First-principles data

Sc2Zr2O7 [Fd-3m] was studied in GGA-PBEsol, where its lattice parameter a equals 10.15 Å, its D_calc equals 4.887 g/cm³ and its mean nearest-neighbor separation equals 2.097 Å.
Within SevenNet-l3i5 (machine-learned potential), ScLaBiAlO6 [R3] is found to have an elastic stiffness coefficient c44 of 43.42 GPa, a Poisson's ratio (Voigt–Reuss–Hill average) of 0.352, a polycrystalline longitudinal sound velocity of 5.580 km/s, a transverse sound velocity vt of the polycrystalline aggregate of 2.665 km/s and a Debye temperature from elastic constants of 374.3 K.
Within MACE-MPA-0 (machine-learned potential), YScN2 [P4/mmm] is found to have a lowest zone-center optical phonon frequency (negative if imaginary) of -81.59 cm⁻¹.
GeSb2Se4 [R-3m] was studied in rVV10, where its average volume per atom equals 26.0 Å³ per atom.
Within MS2, L12 CoNi3 [Pm-3m] is found to have a magnetic moment of 1.00 Bohr magnetons per atom. In experiments on CoNi3 (Fm-3m), the saturation moment per atom is 0.9 μB (extrapolated to 0 K and infinite field, magnetic induction).
RuNiSi [F-43m] was studied in DFT-LDA (remark: without LO-TO splitting), where its ω_max(Γ) equals 296 cm⁻¹.
Within r2SCAN meta-GGA, KO4I [I41/a] (remark: doubtful: it includes the strain energy of another functional's geometry) is found to have a formation energy from the elements of -0.85 eV/atom. Experimentally, it has a formation enthalpy of -467.23 kJ/mol (298 K).
Within PET-OMat-S+D3(BJ) (machine-learned potential), AlBSb2 [P3m1] is found to have an average volume per atom of 23.2 Å³ per atom.
CsCl-type LaMg was studied in GGA-PBEsol, where its average volume per atom equals 29.8 Å³ per atom. When it is measured, the volume is 31.17 Å³/atom (diffraction).
TiHfCN [R3m] was studied in DFT-LDA, where its density of states N(E) averaged over approximately EF ± 0.2 eV equals 0.311 states/eV per atom and its Fermi-surface average of vF equals 6.368 10⁵ m/s.
Cs4HfPbCl12 [R-3m] was studied in HSE06@PBE, where its theoretical direct band gap equals 2.870 eV.
Within AM05, TaCrAlC [P-3m1] (at 15 gigapascals) is found to have a density of states N(E) averaged over approximately EF ± 0.2 eV of 0.384 states/eV per atom.